K₂Ni₃O₄ (space group R-3m) by r2SCAN+rVV10 => theoretical band gap Eg 1.15 eV
rubidium metatitanate (space group C2/m), non-spin-polarized by r2SCAN+U => theoretical band gap Eg 4.03 eV
Li₅ZnSnSb (space group P-6m2) by r2SCAN+rVV10 => theoretical band gap Eg 0.00 eV
Ga₄B₉N₉S₄ (space group R-3m) by hybrid DFT (HSE06) => theoretical band gap Eg 2.41 eV
K₄BaS₃ (space group R-3m) by hybrid DFT (HSE06) => theoretical band gap Eg 3.44 eV
Cs₂SrH₄ (space group I4/mmm) by hybrid DFT (HSE06) => theoretical band gap Eg 3.85 eV
Ba₂AgO₂Cl (space group P6₃/mmc) by hybrid DFT (HSE06) => theoretical band gap Eg 4.07 eV
iron(II) oxide (space group P4/nmm) by DFT-PBE => theoretical band gap Eg 0.00 eV
LuMoO₄(OH) (space group C2/c) by DD-r2SCANH with spin-orbit coupling => theoretical band gap Eg 7.27 eV
Cs₂PtCl₂F₄ (space group I4/mmm) by hybrid DFT (HSE06) => theoretical band gap Eg 3.46 eV
cesium selenide (space group P6₃/mmc) by hybrid DFT (HSE06) => theoretical band gap Eg 2.93 eV
cubic double perovskite lead lutetium tantalate by DD-r2SCANH with spin-orbit coupling => theoretical band gap Eg 3.51 eV
Lu₃TaO₄N₂ (space group P2₁) by hybrid DFT (HSE06) => theoretical band gap Eg 4.32 eV
Ag3Al2Te4I (space group I-4m2) by r2SCANh => theoretical band gap Eg 1.61 eV
cubic sodium tetraselenophosphate, start: r²SCAN by GW (G0W0 from r2SCAN) => theoretical band gap Eg 2.97 eV
TaSCl (space group R3m) by DFT (r2SCAN) => theoretical band gap Eg 1.01 eV
RaAgSeF (space group Cmme) by DD-r2SCANH with spin-orbit coupling => theoretical band gap Eg 3.59 eV
CuPS₃ (space group C222) by HSEsol => theoretical band gap Eg 2.20 eV; vs lab value: CuPS3 (P42/mnm): band gap 2.2 eV (298 K, UV-vis diffuse reflectance)
Li₃Ni₂RuO₆ (space group C2) by PBE0 => theoretical band gap Eg 3.21 eV
SrCd₂P₂ (space group P-3m1) by DFT (r2SCAN) => theoretical band gap Eg 1.22 eV; vs lab value: band gap 1.29 eV (a direct gap, at 298 K, by photoluminescence, on a powder)
RbNa₂Au₃Sb₂ (space group R-3m) by hybrid DFT (HSE06) => theoretical band gap Eg 0.63 eV
BiU₂N₂ (space group I4/mmm) by DFT (r2SCAN) => theoretical band gap Eg 0.00 eV
Cs₅AuP₂ (space group R-3m) by hybrid DFT (HSE06) => theoretical band gap Eg 1.30 eV
NaMgBi (space group P-62m) by hybrid DFT (HSE06) => theoretical band gap Eg 0.00 eV
Tc₂Si (space group I4/mmm) by DFT (r2SCAN) => theoretical band gap Eg 0.00 eV
elpasolite CLYC (space group Fm-3m) by DFT (r2SCAN) => theoretical band gap Eg 5.46 eV; vs lab value: band gap 7.5 eV (estimate from optical spectroscopy)
Mo₃As₂ (space group P4/m) by DFT (r2SCAN) => theoretical band gap Eg 0.00 eV
Rb₄AuCl₅ (space group C2/m) by hybrid DFT (HSE06) => theoretical band gap Eg 4.73 eV
K₃CuC₄ (space group P4₂/mcm) by hybrid DFT (HSE06) => theoretical band gap Eg 3.74 eV
BeSnF4 (space group P4/n) by hybrid DFT (HSE06) => theoretical band gap Eg 5.73 eV
SrCuSeF (space group P4/nmm) by DD-r2SCANH with spin-orbit coupling => theoretical band gap Eg 3.01 eV; vs lab value: SrCuSeF (P4/nmm): optical gap 2.8 eV (at an unstated temperature, by optical transmission, on a film)
chalcopyrite copper aluminum diselenide (space group I-42d) by HSE06 with spin-orbit coupling => theoretical band gap Eg 2.28 eV; vs lab value: band gap 2.67 eV (chalcopyrite, 298 K)